DFT results

compound	space group	system	method	remark	result	experiment
LaYS3 (lanthanum yttrium sulfide)	P3m1	uniaxial strain ε = +1% along [11-20]	HSE06@PBE	-	computed band gap 3.10 eV	unstrained LaYS3 (P21/m): band gap = 2.0 eV (at an unstated temperature)
CrFeCl4	Cm	-2.4% biaxial strain in the (001) plane	rev-vdW-DF2	-	cell volume per atom 20.4 A^3/atom	-
ordered Sn0.25Si0.25Ge0.5	P3m1	-	PW91+SOC	-	electronic DOS in a window of about ±0.2 eV centered on the Fermi energy 0.084 states/eV per atom	-
ordered Ga1.5Al0.5O3	Cm	uniaxial strain ε = -2% along [010]	revPBE+D3(BJ)	-	computed band gap 2.84 eV	Ga1.5Al0.5O3 (alloy, monoclinic beta, C2/m): band gap = 5.15 eV (film, XPS energy loss onset)
cubic SrTiO3	Pm-3m	-	rigid-ion Morse (force field)	-	polycrystalline longitudinal elastic wave velocity v_l 7.676 km/s; polycrystalline transverse sound velocity 4.368 km/s; elastic Debye temperature θ_D 630.2 K	longitudinal speed of sound = 8.03 km/s (perovskite, isotropic aggregate value), transverse speed of sound = 4.77 km/s (perovskite, isotropic aggregate), Debye temperature = 433 K (oxygen-deficient, n-type)
Nb2CS MAX phase	P63/mmc	-	r2SCAN	-	formation energy per atom -0.98 eV/atom	-
SrAl2TiO6	P4/mmm	-	PBEsol	-	cell volume per atom 9.8 A^3/atom	-
W2MoCrN4	P-3m1	uniaxial strain ε = -3% along [0001]	LDA	doubtful: the average over energy may be far from the value at the Fermi level itself, and can even change the other way	electronic DOS in a window of about ±0.2 eV centered on the Fermi energy 0.457 states/eV per atom	-
C15 NaPt2	-	-	PBE	-	cell volume per atom 18.1 A^3/atom	volume = 17.45 Å³/atom (diffraction)
ZrVSi2	Pmc21	-	LAK	doubtful: it includes the strain energy of another functional's geometry	formation energy per atom -0.52 eV/atom	-
Ag2Cu3NiSn2	Amm2	-	PBEsol	-	electronic DOS in a window of about ±0.2 eV centered on the Fermi energy 0.396 states/eV per atom	-
α-mercury sulfide	-	biaxially strained by -0.75% in the (10-10) plane	PBEsol+D3(BJ)	doubtful	electron effective mass m* 0.33 m₀	unstrained HgS (zinc blende, F-43m): electron mass = 0.05 m_e